Simulation summary

(C4H5O2N3)(NH3) [P1] was studied in HSE06+D3, where its theoretical minimum direct band gap equals 3.75 eV, its density ρ equals 1.48 g/cm^3 and its energy relative to competing phases equals 99 meV/atom.

Within HSE06, Y2CSe [R-3m] is found to have a theoretical minimum direct band gap of 0.85 eV.

Within HSE06, SnPb3Se3I2 [P3m1] is found to have a theoretical minimum direct band gap of 1.08 eV.

GaAuCl4 [I4/mcm] was studied in HSE06, where its theoretical minimum direct band gap equals 0.91 eV.

Within HSE06, mercury tungstate (HgWO4) [P2/c] is found to have a theoretical minimum direct band gap of 3.69 eV.

AlBiF6 [R-3] was studied in HSE06, where its theoretical minimum direct band gap equals 7.04 eV.

AuRbBrCl2 [C2/m] was studied in HSE06, where its theoretical minimum direct band gap equals 1.22 eV.

Within LDA, ZrMg2S4 [Cmmm] is found to have a theoretical minimum direct band gap of 1.06 eV.

Within HSE06, HgCuSI [Pna21] is found to have a theoretical minimum direct band gap of 1.80 eV.

Within HSE06, Ge2SeS [Pmc21] is found to have a theoretical minimum direct band gap of 1.63 eV, a density ρ of 4.63 g/cm^3 and an energy relative to competing phases of 63 meV/atom. Experimentally, Ge2SeS (alloy, Pnma) has a smallest direct gap of 1.38 eV (polarised absorption and photoreflectance).

SrLiN [P42/mmc] was studied in r2SCAN, where its theoretical minimum direct band gap equals 1.23 eV.

Within HSE06, Cs2AgMoCl6 [Fm-3m] is found to have a theoretical minimum direct band gap of 2.73 eV and a density ρ of 3.94 g/cm^3.